First-principles data

r2SCAN gives MoRuHg in No. 107 (cell parameters taken from MoRuAu) (remark: without LO-TO splitting) a highest-frequency Γ mode without LO–TO splitting of 240 cm^-1.

r2SCAN predicts that lithium niobate-type MgTiO<sub>3</sub> (remark: without LO-TO splitting) has a highest-frequency Γ mode without LO–TO splitting of 793 cm^-1. Experiment gives MgTiO3 (R-3) a highest zone-centre phonon of 714 cm⁻¹ (powder, 293 K, Raman spectroscopy).

r2SCAN predicts that La<sub>6</sub>TeS<sub>12</sub> in No. 148 (remark: without LO-TO splitting) has a highest-frequency Γ mode without LO–TO splitting of 304 cm^-1.

SevenNet-0 (machine-learned potential) predicts that MnCo<sub>2</sub> in No. 227 (remark: without LO-TO splitting) has a highest-frequency Γ mode without LO–TO splitting of 393 cm^-1.

r2SCAN predicts that Y<sub>2</sub>AgSn in No. 123 (remark: without LO-TO splitting) has a highest-frequency Γ mode without LO–TO splitting of 182 cm^-1.

PET-OMAD-S (machine-learned potential) predicts that Sc<sub>3</sub>Te in No. 63 (remark: without LO-TO splitting) has a highest-frequency Γ mode without LO–TO splitting of 247 cm^-1.

PBEsol predicts that TaRhNi<sub>4</sub> in No. 216 (-0.75% (001) biaxial strain) (remark: without LO-TO splitting) has a highest-frequency Γ mode without LO–TO splitting of 448 cm^-1.

HSE06 predicts that D022 TaAl3 in I4/mmm (remark: without LO-TO splitting) has a highest-frequency Γ mode without LO–TO splitting of 364 cm^-1.

r2SCAN gives ordered GaP<sub>0.25</sub>As<sub>0.25</sub>Sb<sub>0.5</sub> in No. 25 (remark: without LO-TO splitting) a highest-frequency Γ mode without LO–TO splitting of 331 cm^-1.

rVV10 predicts that V<sub>2</sub>ZrS<sub>5</sub>Te in No. 156 (cell parameters taken from V<sub>2</sub>MoS<sub>5</sub>Te) (remark: without LO-TO splitting) has a highest-frequency Γ mode without LO–TO splitting of 397 cm^-1.

HSE06 gives NbNi<sub>2</sub>Si<sub>2</sub> in No. 139 (remark: without LO-TO splitting) a highest-frequency Γ mode without LO–TO splitting of 552 cm^-1.

PBEsol gives Gd<sub>3</sub>RbNa<sub>2</sub>S<sub>6</sub> in No. 12 (remark: without LO-TO splitting) a highest-frequency Γ mode without LO–TO splitting of 270 cm^-1.

r2SCAN predicts that Na<sub>2</sub>SiP<sub>2</sub> in No. 72 (remark: without LO-TO splitting) has a highest-frequency Γ mode without LO–TO splitting of 502 cm^-1.

PBEsol predicts that Y<sub>3</sub>LuB<sub>4</sub> in No. 8 (remark: without LO-TO splitting) has a highest-frequency Γ mode without LO–TO splitting of 966 cm^-1.

PBEsol gives ordered LaIn<sub>0.5</sub>Ga<sub>1.5</sub>Al<sub>2</sub> in No. 38 (uniaxially strained by +1.6% along [001], zero transverse strain) (remark: without LO-TO splitting) a highest-frequency Γ mode without LO–TO splitting of 285 cm^-1.

SevenNet-0 (machine-learned potential) gives Zn<sub>3</sub>In<sub>2</sub>Te<sub>2</sub> in No. 166 (remark: doubtful: it relaxed to a cell whose proportions differ from the given one's by over 8%; without LO-TO splitting) a highest-frequency Γ mode without LO–TO splitting of 225 cm^-1.

optB88-vdW predicts that wurtzite CdTe in P63mc (-0.5% uniaxial strain along [0001]) (remark: without LO-TO splitting) has a highest-frequency Γ mode without LO–TO splitting of 139 cm^-1. Experiment gives unstrained CdTe (F-43m) a highest zone-centre phonon of 141 cm⁻¹ (Raman scattering).

MACE-MPA-0 (machine-learned potential) gives CMo<sub>2</sub> in No. 164 (remark: without LO-TO splitting) a highest-frequency Γ mode without LO–TO splitting of 463 cm^-1.

PBEsol predicts that Ga<sub>2</sub>Si<sub>2</sub>O<sub>7</sub> in No. 12 (cell parameters taken from Al<sub>2</sub>Si<sub>2</sub>O<sub>7</sub>) (remark: without LO-TO splitting) has a highest-frequency Γ mode without LO–TO splitting of 1231 cm^-1.

r2SCAN gives Zr<sub>2</sub>WNi in No. 123 (remark: without LO-TO splitting) a highest-frequency Γ mode without LO–TO splitting of 230 cm^-1.

HSE06 gives LiMoOsAl in No. 216 (-1.2% (001) biaxial strain) (remark: without LO-TO splitting) a highest-frequency Γ mode without LO–TO splitting of 492 cm^-1.

HSE06+D3 gives Hf2PtS6 in P-3m1 (+1% uniaxial strain along [11-20]) (remark: without LO-TO splitting) a highest-frequency Γ mode without LO–TO splitting of 351 cm^-1.

PET-OMat-S (machine-learned potential) gives Be3Zn3S4Te2 in P3m1 (remark: without LO-TO splitting) a highest-frequency Γ mode without LO–TO splitting of 597 cm^-1.

r2SCAN predicts that Ag2CdSnTe4 in I-42m (remark: without LO-TO splitting) has a highest-frequency Γ mode without LO–TO splitting of 182 cm^-1.